First-principles data

r2SCAN meta-GGA run on Co7Rh2Ru3 (P3m1) finished: DOS within ~0.4 eV of EF = 0.953 states/eV per atom, spin polarisation in the vicinity of the Fermi level = -29.01 %, maximum local spin moment = 2.052 μB
GGA-PBEsol run on MoNbTa2B4 (Amm2) (remark: doubtful: two programs disagree under PBEsol) finished: extinction coefficient k at 589 nm = 2.815, extinction coefficient k at 193 nm = 2.338
HSE06 hybrid DFT run on ReSTe (I-4m2), point defect Ru_Re, on 1 of 8 sublattice sites (remark: doubtful: it includes the strain energy of another functional's geometry) finished: energy of substitution = 0.6 eV
HSE06 hybrid DFT run on SiO2 (Ibam), point defect Ir_Si (site 1 of 2), 16.7% Ir doping finished: unit cell dimension a = 5.245 Å, b = 10.62 Å, c = 9.205 Å, mean distance between the dopant and its 4 nearest neighbours = 1.896 Å, relative change in mean atomic volume = 4.572 %
GGA-PBEsol run on ordered Cd0.5Hg0.5Se0.75Te0.25 (R3m), point defect Sb_Te, on 1 of 4 sublattice sites (remark: doubtful: the moment doesn't fit the electron count, so bands are partly filled on this k-mesh) finished: net μ_spin per cell = 0.632 μB, maximum local spin moment = 0.123 μB
DFT-LDA run on SnGa5P2As2Sb2 (Cm), middle dopant–dopant configuration (remark: doubtful: it includes the strain energy of another functional's geometry) finished: energy of the pair relative to the two isolated defects = -0.027 eV
r2SCAN+rVV10 run on CuIrSc2 (P4/mmm) finished: DOS within ~0.4 eV of EF = 0.548 states/eV per atom
GGA-PBEsol run on RbPO3 (P21/c), (100) surface, 11.9 Å film finished: ionization energy = 6.3 eV
r2SCAN meta-GGA run on In5N2As2Sb (Cm), point defect V_N^0 (site 1 of 2), 30-atom host supercell finished: DOS within ~0.4 eV of EF = 0.220 states/eV per atom
r2SCAN meta-GGA run on NiCuO2, film, in (100) orientation,, ≈7-Å-thick layer with the outermost Cu substituted by Na, indices in the ordered crystal's lattice basis finished: DOS within ~0.2 eV of EF = 0.462 states/eV per atom, spin polarisation in the vicinity of the Fermi level = -55.26 %, maximum local spin moment = 0.950 μB
vdW-DF2 run on Pt5Se6Te4 (P-3m1), Nb substituting for Pt (next to 3 Se and 3 Te), 1 in 20 (remark: doubtful: it includes the strain energy of another functional's geometry) finished: energy of substitution = -1.2 eV
r2SCAN meta-GGA run on TlSnBr3 (R3c), Cd substituting for Tl, 1 in 6 finished: computed largest energy gap near the Fermi level = 1.479 eV, computed HOMO-LUMO gap = 0.000 eV
PBEsol+DMFT run on Zr3NbS8 (R-3m), sheet, 1 layer finished: largest screened d-shell local moment in the paramagnetic phase = 0.330 μB, largest instantaneous d-shell magnetic moment = 1.676 μB, quasiparticle mass enhancement = 1.149
HSE06 hybrid DFT run on CaSnO3 (P21/c), neutral O vacancy (next to 2 Ca and 2 Sn), 40-atom cell finished: computed largest energy gap near the Fermi level = 2.590 eV, computed HOMO-LUMO gap = 2.590 eV; vs observed: undoped CaSnO3 (Pnma): optical gap 4.44 eV (at an unstated temperature)
DFT-LDA run on Co3VSe4 (P-43m), point defect As_Se, 25% As doping finished: computed HOMO-LUMO gap = 0.000 eV
HSE12 run on Zn2Ni2NbTi (P-3m1), (10-10) surface plane, 14.7-Å-thick slab finished: electron work function = 4.7 eV
r2SCAN-L run on Hf5Si3 (P6_3/mcm) finished: DOS within ~0.4 eV of EF = 0.483 states/eV per atom
HSE06 hybrid DFT run on Ti6BP2 (P-62m), (10-10) surface plane, 16.9-Å-thick slab finished: computed band gap = 0.0 eV
r2SCAN meta-GGA run on stannite Cu2HgGeS4 (I-42m), Ca substituting for Hg, 1 in 4 finished: unit cell dimension a = 5.583 Å, c = 10.33 Å, mean distance between the dopant and its 4 nearest neighbours = 2.666 Å, relative change in mean atomic volume = 1.048 %
r2SCAN meta-GGA run on AgPdV2S4 (P-3m1) finished: formation energy per atom = -0.8 eV per atom
PBEsol+D3(BJ) run on Al2Sr3O6 (I4/mmm), (101) surface plane, 11.0-Å-thick slab (remark: doubtful: it includes the strain energy of another functional's geometry) finished: surface energy per unit area = 1.4 J/m²
DFT-LDA run on Ga5InSr5 (P-6m2), point defect V_Ga^0 (4-fold site), 33-atom cell, chemical potentials of the pure elements (remark: doubtful: it includes the strain energy of another functional's geometry) finished: formation energy = 1.5 eV
PET-OMat-S (machine-learned potential) run on Ir2V (I4_1/amd) finished: second-order elastic constant C44 = 150.9 GPa, νH = 0.283, longitudinal wave velocity of the polycrystalline aggregate = 5.339 km/s, polycrystalline transverse sound velocity = 2.938 km/s, Debye temperature from elastic constants = 403.6 K
HSE06 hybrid DFT run on MgP2 (Pna2_1), point defect Te_P (site 2 of 2), on 1 of 16 sublattice sites finished: computed largest energy gap near the Fermi level = 1.049 eV, computed HOMO-LUMO gap = 0.000 eV